Task: estimate the PW91 result for CaAg in P4/mmm.
Answer: calculated band gap 0.00 eV

Task: estimate the LDA result for Cd₂ZnS₃ in Imm2.
Answer: cell volume per atom 22.3 Å³/atom

Q: What does rigid-ion Morse (force field) give for ordered Zr₀.₇₅Ti₀.₂₅O₂ in C222?
A: The mixing enthalpy with respect to I41/amd TiO₂ and I41/amd ZrO₂ is 21.00 meV/atom.

Task: estimate the GGA-PBEsol result for Ga₂InP₃ in P3m1.
Answer: effective mass of electrons 0.09 m_0

Task: estimate the GGA-PBE result for SrAl₂Ge₂ in P-3m1.
Answer: cell volume per atom 23.7 Å³/atom

Task: estimate the MACE-MPA-0 (machine-learned potential) result for RuAgCu₂ in P4/mmm.
Answer: cell volume per atom 14.0 Å³/atom

Task: estimate the r²SCAN result for Cd₂BeSeTe₂ in I-4m2.
Answer: cell volume per atom 28.7 Å³/atom

Q: What does GGA-PBEsol give for YNi₂Si₂ in I4/mmm?
A: The room-temperature resistivity is 16.6 μΩ cm.

Q: What does PET-OMat-S (machine-learned potential) give for LiBeSb in P4/nmm (remark: without LO-TO splitting)?
A: The highest phonon wavenumber at q = 0 (without LO–TO splitting) is 474 cm⁻¹.

Task: estimate the GGA-PBEsol result for 6H-SiC (uniaxial [0001] strain of -1.5%).
Answer: average Poisson strain 0.154 %

Task: estimate the PET-OMAD-S (machine-learned potential) result for corundum-type In₂S₃ (remark: without LO-TO splitting).
Answer: highest phonon wavenumber at q = 0 (without LO–TO splitting) 334 cm⁻¹
Experimentally, In2S3 (tetragonal defect spinel, I41/amd) has a highest zone-centre phonon of 367 cm⁻¹ (Raman scattering).

Q: What does r²SCAN give for TiMoN in I4₁md?
A: The cell volume per atom is 12.0 Å³/atom.

Task: estimate the GGA-PBE result for rock-salt NbC.
Answer: DOS near EF (about ±0.4 eV) 0.358 states/eV per atom

Q: What does LDA give for NbCo₂Al in P4/mmm?
A: The formation energy per atom is -0.43 eV/atom.

Task: estimate the GGA-PBE result for W in Im-3m.
Answer: cell volume per atom 16.1 Å³/atom
Measurements on it find a volume of 15.85 Å³/atom (diffraction).

Q: What does r²SCAN give for rock-salt HfN in Fm-3m (uniaxial [110] strain of -0.8%)?
A: The DOS near EF (about ±0.2 eV) is 0.295 states/eV per atom, the average electron speed at the Fermi level is 11.15 10⁵ m/s, the Drude plasma energy ħω_p averaged over directions is 9.336 eV, the (ρλ)_avg over directions is 6.603 10⁻¹⁶ Ω m², the total energy per atom referenced to zero strain is 0.901 meV/atom and the uniaxial tensile stress (negative in compression) is -3.057 GPa.
Experiment gives HfN (Fm-3m) a plasma energy of 7.3 eV (film, 295 K, Drude-Lorentz fit to published optical spectra).